Calculated properties

HSE06+D3(BJ) run on HfTiBr5I (Cm) finished: calculated bandgap = 1.05 eV
r2SCAN run on Mg5ZnGeO8 (Immm) finished: calculated bandgap = 4.23 eV
HSE06 run on Au4AgSn (C2/m), (010) surface, 13.2 Å film finished: calculated bandgap = 0.00 eV
r2SCAN run on V7Co6 intermetallic (R-3m) finished: calculated bandgap = 0.00 eV
HSE06@PBE run on SnO2 (tin dioxide) (Fd-3m), (001) face, 4.5 Å film finished: calculated bandgap = 2.83 eV; vs experimental value: bulk SnO2 (P42/mnm): band gap 3.47 eV (298 K)
HISS run on Ta5W intermetallic (Cmmm), (100) face, 13.8 Å film finished: calculated bandgap = 0.00 eV
HSE06 run on scandium cobalt silicide Sc2Co3Si (P63/mmc) finished: calculated bandgap = 0.00 eV
vdW-DF3-opt1 run on SrRh2Zn, (11-20) film, about 11 Å thick (on the ordered crystal's own axes) finished: calculated bandgap = 0.00 eV
HSE06 run on Au3SbBi2, (100) film, about 14 Å thick ({11-20} on the underlying hexagonal axes) finished: calculated bandgap = 0.00 eV
HSE06 run on Sc4ZrRu5 intermetallic (P4/mmm), (110) face, 9.0 Å film finished: calculated bandgap = 0.00 eV
HSEsol run on Hf2WPt (Cmmm) finished: calculated bandgap = 0.00 eV
HSE12 run on TlAlPo2 (I4/mcm), (101) face, 5.4 Å film finished: calculated bandgap = 1.79 eV
HSEsol run on CuSn2 intermetallic (Pnma), (100) face, 5.3 Å film finished: calculated bandgap = 0.00 eV
LDA run on AuCuSn2 (P-3m1) finished: calculated bandgap = 0.00 eV
HSE06 run on La10Ag8ZnCu (I4/mmm) finished: calculated bandgap = 0.00 eV
HSE06 run on titanium tungsten silicide Ti2WSi2 (P4/mbm), (101) face, 10.6 Å film finished: calculated bandgap = 0.00 eV
PBEsol run on manganese phosphide Mn3P, (001) slab, about 9 Å thick, with Fe for the outermost Mn (remark: doubtful) finished: calculated bandgap = 0.00 eV
PBEsol run on CaMg2Cu4 intermetallic, (100) slab, about 13 Å thick (on the ordered crystal's own axes) finished: calculated bandgap = 0.00 eV
HSE06@PBE run on ilmenite-type ZnSnO3 (R-3) finished: calculated bandgap = 3.32 eV; vs experimental value: band gap 3.7 eV (powder, optical absorption)
HSE06 run on Zr3CoNi2Al3 intermetallic (P-62m), (10-10) face, 11.7 Å film finished: calculated bandgap = 0.00 eV
PBEsol run on lanthanum ruthenium gallium carbide La2Ru2Ga2C, (100) slab, about 13 Å thick (on the ordered crystal's own axes), with Si for the outermost Ga finished: calculated bandgap = 0.00 eV
N12 run on RhCuAl (Fmmm) (remark: doubtful: it relaxed to a cell whose proportions differ from the given one's by over 8%) finished: calculated bandgap = 0.00 eV
HSE06 run on MgGa intermetallic (P-6m2), (11-20) face, 9.5 Å film finished: calculated bandgap = 0.00 eV
HISS run on Sc3Ru2Al intermetallic (P4/mmm), (101) face, 9.2 Å film finished: calculated bandgap = 0.00 eV